First-principles data

GGA-PBEsol predicts that MoTi₂ZrGe₈ (space group No. 21) has a cell volume per atom of 15.9 A^3/atom.
PET-MAD-S 1.6 (machine-learned potential) gives Zr₂MgN₃ (space group No. 62) a cell volume per atom of 11.6 A^3/atom.
r²SCAN predicts that ScRbS₂ (space group No. 166) has a cell volume per atom of 24.3 A^3/atom. Experimentally, it has a volume of 23.98 Å³/atom (293 K, diffraction).
r²SCAN predicts that TiMg₂SiN₄ (space group No. 31) has a cell volume per atom of 11.5 A^3/atom.
PET-OMAD-S (machine-learned potential) gives InAgTi (space group No. 194) a cell volume per atom of 18.1 A^3/atom.
optB86b-vdW gives Sn4Ge6S2TeSe7 (space group Pm) a cell volume per atom of 24.7 A^3/atom.
SevenNet-0 (machine-learned potential) gives Cu₃AgNi₂ (space group No. 123) a cell volume per atom of 12.5 A^3/atom.
GGA-PBEsol predicts that Ni₄Pt₄Mn (space group No. 139) has a cell volume per atom of 12.9 A^3/atom.